DFT results

crystal, space group, system, functional, remark, result, measured
geikielite (MgTiO3), "R-3, no. 148", -, WC, -, average volume per atom 10.2 A^3/atom, volume 10.25 Å³/atom (diffraction)
InAs, "Pa-3, no. 205", -, DFT (r2SCAN), without LO-TO splitting, highest-frequency Γ mode without LO–TO splitting 215 cm-1, "InAs (zinc blende, F-43m): highest zone-centre phonon 218.7 cm⁻¹ (300 K, micro-Raman backscattering)"
NaLi2LaBi2, "P-3m1, no. 164", -, PET-OMat-S (machine-learned potential), -, Hill-averaged shear modulus G_H 25.65 GPa; Hill Young's modulus E_H 60.98 GPa; elastic stiffness constant C11 72.64 GPa; elastic stiffness constant C12 13.80 GPa; elastic stiffness constant C13 17.27 GPa; elastic stiffness constant C33 53.91 GPa, -
BiO2, "C2/c, no. 15", -2.4% strain applied along the [100] axis, hybrid DFT (HSE06), doubtful: this method may have relaxed the cell to another structure than the given one; without LO-TO splitting, highest-frequency Γ mode without LO–TO splitting 704 cm-1, -